At the OFR2 level, neutral antisite zirconium on the silicon sublattice (site 4 of 4) in C8NbSi4Zr3 (space group Pm) (relative to the pure elements, supercell of 32 atoms) (remark: doubtful: it includes the strain energy of another functional's geometry) shows an E_form of -0.14 eV.

Measurements on Li3Ni2O6Sb (C2/m) find an ordered moment of 1.62 μB (for Ni, low-temperature neutron powder diffraction). At the mTASK level, Li3Ni2O6Sb (space group C2/m) shows a largest local spin magnetic moment μ_spin of 1.706 Bohr magnetons.

At the GGA-PBEsol level, a neutral missing sulfur atom (site 1 of 2) in TiS2 (titanium disulfide) (space group I4/m) (in the titanium-rich limit, using a cell of 36 atoms) shows an E_form of -0.26 eV.

At the HSE06 hybrid DFT level, a (11-20)-oriented surface of CGe6Si (space group R3m) (9.5 Å thin film) (remark: doubtful: it includes the strain energy of another functional's geometry) shows a specific surface energy of 0.82 J/m^2.